Calculated properties

Li₂SO₄·H₂O (space group P2₁) | SCAN | calculated direct band gap 6.45 eV
delafossite GaAgO₂ (space group R-3m) | r2SCAN | calculated direct band gap 2.32 eV; vs experiment: GaAgO2 (Pna21): band gap = 2.19 eV (powder)